| Formula | Space group | Theory | Result | experiment |
|---|---|---|---|---|
| CoLiO2 | Pmma | r²SCAN | ΔHf -1.70 eV/atom | CoLiO2 (R-3m): formation enthalpy = -678.1 kJ/mol (powder, 298 K, high-temperature oxide melt drop solution calorimetry) |
| MoPdBa2O6 | Fm-3m | r²SCAN+U | volume per atom 14.0 A^3/atom | - |
| Ta2ZrB2C | Cmmm | r²SCAN | computed bandgap energy 0.00 eV | - |
| AuSr4N2Cl | P2/m | HSE06 | computed bandgap energy 1.62 eV | - |
| HgSe3S3 | P-1 | r²SCAN+rVV10 | total magnetic moment per atom 0.00 μ_B/atom | - |
| HfGd2O4Te | P4/mmm | PBE | volume per atom 16.3 A^3/atom | - |
| RbMn2ScTe4 | Cmme | r²SCAN+rVV10 | maximum altermagnetic spin splitting 0.43 eV; average altermagnetic spin splitting 0.091 eV; E(lowest non-altermagnetic order) − E(lowest altermagnetic order) 1.4 meV per magnetic atom | - |
| Sr2Sb2O3Se2 | C2 | HSE06 | computed smallest direct band-gap energy Eg,dir 2.10 eV | - |
| ZrNaRb2F6 | I4/mmm | r²SCAN | calculated density 3.98 g/cm^3; ΔE vs. competing phases 70 meV per atom; cohesive energy of the solid 4.65 eV/atom | - |
| V2TiLi3O6 | C2/m | r²SCAN+U | ΔHf -2.62 eV/atom | - |
| TcCo2Pd2 | P63/mmc | r²SCAN | total magnetic moment per atom 0.00 μ_B/atom | - |
| ZnPt7Si | Amm2 | r²SCAN | volume per atom 15.2 A^3/atom | - |
| Na4TiSe4 | P-421c | HSEsol | computed smallest direct band-gap energy Eg,dir 2.82 eV; calculated density 3.30 g/cm^3 | - |
| Hf2Sr2BaO7 | I4/mmm | r²SCANh | total magnetic moment per atom 0.00 μ_B/atom | - |
| CdI2-type PtO2 | - | HSE06 | computed smallest direct band-gap energy Eg,dir 3.61 eV | - |
| U3Fe4Ge4 | Immm | r²SCAN | total magnetic moment per atom 0.21 μ_B/atom | - |
| Bi3Tl4Na3 | Cmmm | r²SCAN | calculated density 8.49 g/cm^3; ΔE vs. competing phases 18 meV per atom; cohesive energy of the solid 2.06 eV/atom; total DOS at the Fermi energy 0.32 per eV per atom | - |
| UFeBa2O6 | Fm-3m | PBE | calculated density 7.34 g/cm^3; ΔE vs. competing phases 50 meV per atom; cohesive energy of the solid 6.05 eV/atom; total DOS at the Fermi energy 0.83 per eV per atom | - |
| Cs5S2Cl | Pna2_1 | r²SCAN+rVV10 | total magnetic moment per atom 0.00 μ_B/atom | - |
| ScFeLiS3 | C2/m | r²SCAN+rVV10 | total magnetic moment per atom 0.00 μ_B/atom | - |
| IrOF4 | C2/c | HSE06+D3 | calculated density 5.62 g/cm^3 | - |
| SnBr2 | Pnma | r²SCAN+rVV10 | calculated density 4.67 g/cm^3; ΔE vs. competing phases 26 meV per atom; cohesive energy of the solid 2.95 eV/atom | density = 4.92 g/cm³, cohesive energy = 2.71 eV per atom (heats of formation) |
| Co2HCl3 | P6_322 | r²SCAN+U | computed smallest direct band-gap energy Eg,dir 3.51 eV | - |
| Cs2ZnSiO4 | I-4 | DD-RSH-CAM with spin-orbit coupling | computed DD-RSH-CAM Eg(min. direct) − Eg(fundamental) 0.00 eV | - |